| crystal | symmetry | case | measured | functional | result |
|---|---|---|---|---|---|
| Al1 K1 Sb4 | Pnma | - | - | DFT-PBEsol | lattice parameter a 10.24 Å; b-axis lattice constant 4.241 Å; c lattice constant 17.87 Å |
| ordered Si$_{1.5}$Ge$_{0.5}$C | Pm | arsenic incorporated on the germanium sublattice (As$_{\mathrm{Ge}}$) (site 1 of 2), 1 in 4 | - | DFT-PBE | lattice parameter a 5.991 Å; b-axis lattice constant 3.298 Å; c lattice constant 8.188 Å; mean distance between the dopant and its 4 nearest neighbours 2.331 Å; relative variation of the volume per atom 0.095 % |
| Ga3AlN4 | Pmc21 | Sn substituting for Al, 1 in 4 | - | DFT-PBE | lattice parameter a 3.232 Å; b-axis lattice constant 11.20 Å; c lattice constant 5.267 Å; mean distance between the dopant and its 4 nearest neighbours 2.108 Å; relative variation of the volume per atom 3.784 % |
| Sb4AsPS4 | Cm | Cl substituting for S (site 4 of 4), 1 in 12 | - | DFT-PBEsol | lattice parameter a 10.63 Å; b-axis lattice constant 3.915 Å; c lattice constant 11.97 Å; mean distance between the dopant and its 3 nearest neighbours 2.877 Å; relative variation of the volume per atom 0.001 % |
| In2 Pt1 Sr1 | Cmcm | - | a = 4.475, b = 10.91, c = 7.876 Å (powder, X-ray diffraction, on the paper's own axes) | DFT-PBE | lattice parameter a 4.536 Å; b-axis lattice constant 11.09 Å; c lattice constant 8.017 Å; volumetric mass density 8.437 g/cc; ⟨d$_{NN}$⟩ 2.896 Å; minimum atomic pair distance r$_{min}$ 2.819 Å |
| HfTi3C2N2 | Pm | - | - | DFT-r2SCAN | lattice parameter a 5.341 Å; b-axis lattice constant 3.088 Å; c lattice constant 5.354 Å |
| BiSbSTe2 | Cm | - | - | DFT-PBEsol | lattice parameter a 19.66 Å; b-axis lattice constant 4.187 Å; c lattice constant 7.267 Å; volumetric mass density 6.919 g/cc; ⟨d$_{NN}$⟩ 2.912 Å; conventional unit cell angle β 97.31 ° |
| Ga1 In2 O6 Sc1 | R3 | - | - | DFT-PBEsol | lattice parameter a 5.334 Å; c lattice constant 14.14 Å |
| ordered InP$_{0.5}$As$_{0.5}$ | P$\bar{4}$m2 | - | - | DFT-PBE | lattice parameter a 4.299 Å; c lattice constant 6.074 Å |
| C1 F1 K1 O3 Sr1 | Amm2 | under +2% of biaxial strain in the (11-20) plane | - | DFT-PBE | lattice parameter a 4.862 Å; b-axis lattice constant 5.244 Å; c lattice constant 9.411 Å |
| CsEuSi4 | Pmmm | Al substituting for Si (8-fold site), 1 in 16 | - | DFT-PBEsol | lattice parameter a 3.914 Å; b-axis lattice constant 4.256 Å; c lattice constant 9.578 Å; mean distance between the dopant and its 2 nearest neighbours 2.440 Å; relative variation of the volume per atom 0.726 % |
| ordered Ge$_{0.25}$Si$_{0.75}$O$_{2}$ | Cmmm | - | - | DFT-r2SCAN | lattice parameter a 5.970 Å; b-axis lattice constant 6.020 Å; c lattice constant 5.454 Å |
| B1 LaSb | - | - | a = 6.47 Å (rock-salt) | DFT-r2SCAN | lattice parameter a 6.563 Å |
| ordered Ta$_{0.75}$Nb$_{0.25}$C | P$\bar{6}$m2 | - | - | DFT-r2SCAN | lattice parameter a 3.699 Å; c lattice constant 8.844 Å |
| ordered WSe$_{1.75}$Te$_{0.25}$ | P3m1 | - | - | PBE+D3(BJ) | lattice parameter a 3.307 Å; c lattice constant 25.82 Å |
| InGaAlSb3 | P3m1 | - | - | DFT-PBE | lattice parameter a 4.497 Å; c lattice constant 11.04 Å |